Simulation summary

At the PBEsol level, the (0001) surface of trisodium bismuthide (Na3Bi) [#165] (14.4 Å film) shows a workfunction of 2.81 eV.
According to PBEsol, the (100) surface of TaPd8 [#139] (8.2 Å film) has a workfunction of 4.85 eV.
At the r2SCAN level, the (101) surface of Ti4CuBi2 [#140] (8.7 Å film) shows a workfunction of 3.81 eV.
According to mBEEF, an isolated sheet of TaW2SnS8 [#8] (1 layer) has a workfunction of 6.16 eV.
According to BEEF-vdW, the (0001) surface of rhombohedral europium oxide fluoride (6.4 Å film) has a workfunction of 5.80 eV.
At the PBEsol level, the (010) surface of Ba3Zn4Ge2 [C2/m] (4.4 Å film) shows a workfunction of 2.77 eV.
According to r2SCAN, a (110) slab of RhPt4 (about 9 Å thick ({210} on the underlying cubic axes)) has a workfunction of 5.30 eV.
At the r2SCAN level, the (11-20) surface of MoNiCu [#187] (8.2 Å film) shows a workfunction of 4.93 eV.
According to PBEsol, the (001) surface of Pt8PdAl2 [#12] (11.9 Å film) has a workfunction of 4.99 eV.
According to HSE06, the (001) surface of ZrCo4P2 [#136] (8.7 Å film) (remark: doubtful) has a workfunction of 4.38 eV.
According to optB88-vdW, the (101) surface of Mg2Sc2Ir4B [#139] (4.7 Å film) has a workfunction of 4.62 eV.
At the SOGGA level, the (100) surface of nickel disulphide (NiS2) [#58] (4.5 Å film) shows a workfunction of 4.85 eV.
At the HSE06 level, the (10-10) surface of Ti2CSb [P63/mmc] (11.1 Å film) shows a workfunction of 3.38 eV.
At the vdW-DF3-opt1 level, the (110) surface of V3Ru2 [#123] (4.2 Å film) shows a workfunction of 4.79 eV.
According to r²SCAN+rVV10, the (110) surface of Ni3In4 [#12] (3.9 Å film) has a workfunction of 3.88 eV.
According to optB88-vdW, an isolated sheet of WMo2ReS8 [#8] (2 layers) has a workfunction of 4.35 eV.
At the HSEsol level, the (100) surface of BaNi2Ga2 [#139] (8.3 Å film) shows a workfunction of 3.26 eV.
At the r2SCAN level, the (001) surface of NbMn4P2 [#136] (7.2 Å film) shows a workfunction of 4.44 eV.
At the HSE06 level, the (110) surface of Y2Cu2Ga [#65] (3.9 Å film) shows a workfunction of 2.99 eV.
At the LDA level, a neutral Se vacancy (site 5 of 5) in a sheet of TiSn4Se10 (30-atom cell) shows a workfunction of 5.26 eV.
At the r2SCAN level, the (11-20) surface of Hf2GaN [#160] (6.3 Å film) shows a workfunction of 3.37 eV.
At the PBEsol level, a neutral gallium vacancy (site 4 of 5) in a sheet of InGa5TeSe5 (36-atom cell) (remark: doubtful) shows a workfunction of 5.36 eV.
At the PBEsol level, the (100) surface of MnFe3 [#139] (3.4 Å film) shows a workfunction of 4.65 eV.
At the PBEsol level, the (010) surface of FeIr3Zn2 [Cmmm] (6.3 Å film) shows a workfunction of 5.16 eV.
At the HSEsol level, the (001) surface of AgZn4 [#12] (11.6 Å film) shows a workfunction of 4.16 eV.
According to PBEsol, the (010) surface of IrSi [P21/c] (20.5 Å film) has a workfunction of 4.77 eV. When IrSi (Pnma) is measured, the work function is 5.08 eV (photoemission in UHV).
According to PBEsol, the (100) surface of vanadium monophosphide (VP) [#109] (14.1 Å film) has a workfunction of 4.74 eV.
According to HSE06, the (010) surface of V3Mo [Cmcm] (16.8 Å film) has a workfunction of 4.79 eV.
According to rev-vdW-DF2, the (110) surface of ordered Ba0.5Ca1.5Ge [#26] (4.3 Å film) has a workfunction of 2.48 eV.
At the r²SCAN+SOC level, the (0001) surface of Pd3Cu [#194] (4.4 Å film) shows a workfunction of 5.10 eV.
At the r²SCAN+rVV10 level, the (001) surface of Ag4Cu5 [#2] (17.5 Å film) shows a workfunction of 4.14 eV.
According to r²SCAN+rVV10, chromium on the copper site in a sheet of copper metagermanate (CuGeO3) (1 in 6) (remark: doubtful) has a workfunction of 5.37 eV.